Simulation summary

| compound | space group | system | method | remark | result | measured |
|---|---|---|---|---|---|---|
| tetragonal LiLaTi$_2$O$_6$ | No. 121 | at 4.5 gigapascals | DFT-r2SCAN | doubtful | orientationally averaged effective hole mass (harmonic average) 2.459 mₑ | - |
| hexagonal FeSi$_2$ | No. 191 | - | DFT-PBE | doubtful | density 5.076 g/cc; average nearest-neighbor distance 2.417 Å; cell length a 4.087 Å; c-axis length 2.533 Å; shortest Fe nearest-neighbor distance 2.533 Å | FeSi2 (β, Cmce): density = 4.94 g/cm³ (X-ray) |
| FeHf2NbO8 | Cmm2 | - | DFT-PBEsol | doubtful | orientationally averaged effective hole mass (harmonic average) 1.862 mₑ | - |
| Fe3GaN | Pm-3m | - | DFT-PBE | - | formation enthalpy -0.17 eV per atom | - |
| WMoSe$_3$Te | - | two-dimensional crystal, in-plane uniaxial ε = +1.5%, ⊥ shortest lattice translation, other dimensions kept constant | HSE06@PBE | - | theoretical minimum direct band gap 1.752 eV | - |
| tetragonal K$_3$MnF$_7$ | No. 127 | - | PBE+U | - | volume per atom 16.5 Å³ per atom | - |
| CdMgTe2 | P3m1 | - | optB88-vdW | - | theoretical band-gap energy 0.90 eV | - |
| tetragonal SnSe$_2$ | No. 122 | - | DFT-PBE | - | volume per atom 34.6 Å³ per atom | SnSe2 (P-3m1): volume = 25.64 Å³/atom (diffraction) |